First-principles data

[r²SCAN] TaNbP2 (Imm2): volume = 15.8 Å³ per atom
[GGA-PBEsol] GaPt7 (Fm-3m): volume = 14.9 Å³ per atom
[GGA-PBE] Ag1 O4 Sr2 (I4/mmm), +0.5% [100] uniaxial strain: volume = 15.0 Å³ per atom
[GGA-PBEsol] K1 Li1 O6 Ta2 (R32): volume = 12.0 Å³ per atom
[r²SCAN] Al2 Nb1 Pt1 (I-4m2): volume = 15.6 Å³ per atom
[GGA-PBE] WMoN2 (P3m1), +1.2% uniaxial strain along [11-20]: volume = 10.3 Å³ per atom
[GGA-PBEsol] Al3 Ga5 N8 (Cm), -2% [001] uniaxial strain: volume = 10.9 Å³ per atom
[SevenNet-0 (machine-learned potential)] Cd1 Pb1 Se2 (R-3m), biaxial ε_∥ = -1.5%, (0001) plane: volume = 26.3 Å³ per atom
[PET-OMat-S (machine-learned potential)] In6S7 (hexaindium heptasulfide) (P21/m), at 6 gigapascals: volume = 21.4 Å³ per atom; vs observed: In6S7 (P21/m) at ambient pressure: volume = 22.86 Å³/atom (diffraction)
[GGA-PBEsol] Al3 N5 Y2 (Immm): volume = 11.0 Å³ per atom
[GGA-PBE] Pt (platinum) (Im-3m): volume = 15.8 Å³ per atom; vs observed: Pt (Fm-3m): volume = 15.08 Å³/atom (diffraction)
[SevenNet-l3i5 (machine-learned potential)] In5P4As (Imm2), -3% uniaxial strain along [010]: volume = 26.6 Å³ per atom
[SevenNet-0+D3(BJ) (machine-learned potential)] LiInO2 (lithium indium oxide) (P41212): volume = 13.5 Å³ per atom
[r²SCAN] Cs2MnSe2 (Ibam): volume = 37.3 Å³ per atom; vs observed: volume = 36.33 Å³/atom (diffraction)
[GGA-PBE] Co5 Fe6 Ni1 (Cmmm), biaxial ε_∥ = +2%, (100) plane: volume = 11.7 Å³ per atom
[PET-OMat-S (machine-learned potential)] h-scandium nitride (P63/mmc): volume = 13.6 Å³ per atom; vs observed: ScN (Fm-3m): volume = 10.94 Å³/atom (diffraction)
[SCAN] Ba4 Br4 Ge1 (P-43m): volume = 47.5 Å³ per atom
[GGA-PBEsol] Mn4 Se1 Te3 (R-3m), +1.5% [0001] uniaxial strain: volume = 21.8 Å³ per atom
[LAK] α-ruthenium tetraphosphide: volume = 16.0 Å³ per atom; vs observed: RuP4 (P-1): volume = 15.44 Å³/atom (diffraction)
[r²SCAN] PtGe2 (Pnnm): volume = 17.7 Å³ per atom; vs observed: volume = 17.39 Å³/atom (diffraction)
[PET-OMAD-S (machine-learned potential)] Li2 Mo1 O6 Ti1 (R3): volume = 9.9 Å³ per atom
[WC] cubic cesium lead bromide (Pm-3m): volume = 40.6 Å³ per atom; vs observed: volume = 40.45 Å³/atom (diffraction)
[GGA-PBEsol] Co1 Fe1 Ni6 (Fm-3m): volume = 10.5 Å³ per atom
[PBE+D3(BJ)] In4S3Se3 (P2/m), -1.5% biaxial strain in the (001) plane: volume = 23.7 Å³ per atom